Simulation summary

Q: What does OFR2 give for strontium magnesium nitride (SrMg₂N₂) (space group P3̄m1, trigonal) (uniaxial strain ∥ [11̄00]: +0.75%)?
A: The calculated bandgap energy is 2.01 eV.

Task: estimate the HSE06 hybrid DFT result for LaSc3O6 (space group R-3) (on the lattice of YSc3O6).
Answer: calculated bandgap energy 5.79 eV

Task: estimate the PBE0 result for beryllium copper aluminum selenide (BeCuAlSe₃) (space group Cm, monoclinic).
Answer: calculated bandgap energy 3.12 eV

Q: What does r²SCAN+D3(BJ)-ATM give for zinc-blende ZnSe (space group F-43m) (+1.5% uniaxial strain along [001])?
A: The calculated bandgap energy is 1.87 eV.
Experimentally, ZnSe (F-43m) has a band gap of 2.7 eV (p-type).

Task: estimate the LDA (VWN) result for intermetallic In₃Sn₂ (space group P3̄m1, trigonal).
Answer: calculated bandgap energy 0.00 eV

Task: estimate the DFT (PBEsol) result for intermetallic Ni₂CuAl (space group I4/mmm, tetragonal) (+1% equibiaxial strain in (001), other strain components zero).
Answer: calculated bandgap energy 0.00 eV

Q: What does DFT-LDA give for NaGaSTe (space group P-3m1)?
A: The calculated bandgap energy is 0.00 eV.

Task: estimate the DFT (PBEsol) result for ordered Sr₀.₅Ca₀.₅AgGa (space group P3̄m1, trigonal).
Answer: calculated bandgap energy 0.00 eV

Q: What does SCAN+rVV10 give for NaGeAs (space group P3m1)?
A: The calculated bandgap energy is 0.51 eV.

Task: estimate the DFT (PBEsol) result for AlB4P4Sb (space group I-4).
Answer: calculated bandgap energy 0.99 eV

Task: estimate the HSE06 hybrid DFT result for CaCdAsH (space group P6₃mc, hexagonal) (+1.5% strain along the [112̄0] axis, no transverse cell relaxation).
Answer: calculated bandgap energy 1.76 eV

Q: What does r2SCAN meta-GGA give for intermetallic ScIrGa₂ (space group Cmcm, orthorhombic) (uniaxial strain ∥ [010]: -3%)?
A: The calculated bandgap energy is 0.00 eV.

Q: What does B3LYP give for shirokshinite (K₀.₅Na₀.₅MgSi₂O₅F)?
A: The calculated bandgap energy is 7.35 eV.

Q: What does TASK give for CdAs₂ (cadmium diarsenide) (space group I4₁22, tetragonal) (+1.6% strain along the [001] axis, no transverse cell relaxation)?
A: The calculated bandgap energy is 0.80 eV.
As measured, unstrained CdAs2 (I4122) has a band gap of 1.0 eV (approximate value, crystalline).

Q: What does r2SCAN meta-GGA give for shcherbinaite (vanadium pentoxide) (uniaxial strain ∥ [010]: +3%)?
A: The calculated bandgap energy is 2.15 eV.
In the lab, unstrained V2O5 (orthorhombic layered (Pmmn)) shows an optical gap of 2.38 eV (optical reflectance).

Q: What does DFT-LDA give for strontium palladium selenide (Sr₂PdSe) (space group R3̄m, rhombohedral)?
A: The calculated bandgap energy is 0.69 eV.

Task: estimate the TPSSh result for Zn₃SSeTe (space group Imm2, orthorhombic).
Answer: calculated bandgap energy 1.83 eV

Q: What does RS-DDH give for 2H-MoTe2 (space group P63/mmc) (+1% uniaxial strain along [11-20])?
A: The calculated bandgap energy is 1.02 eV.
As measured, unstrained MoTe2 (2H hexagonal, P63/mmc) has a band gap of 0.83 eV.

Q: What does HSE06 hybrid DFT give for Ga₂AlB₂Sb₅ (space group R3m, rhombohedral)?
A: The calculated bandgap energy is 0.20 eV.

Q: What does r2SCAN meta-GGA give for intermetallic ZrAuZn₂ (space group Fm3̄m, cubic) (using the TiAuZn₂ cell parameters)?
A: The calculated bandgap energy is 0.00 eV.

Q: What does HSE06+D3 give for N₃Cl (chlorine azide) (space group Cmc2₁, orthorhombic)?
A: The calculated bandgap energy is 3.90 eV.

Task: estimate the r2SCAN meta-GGA result for LaSn2Sb (space group P4/mmm).
Answer: calculated bandgap energy 0.00 eV

Q: What does HSE06+D3(BJ) give for 1T-vanadium ditelluride (-1.5% (0001) biaxial strain)?
A: The calculated bandgap energy is 0.00 eV.

Q: What does MS2 give for potassium mercury telluride (K₂HgTe) (space group Fm3̄m, cubic)?
A: The calculated bandgap energy is 1.94 eV.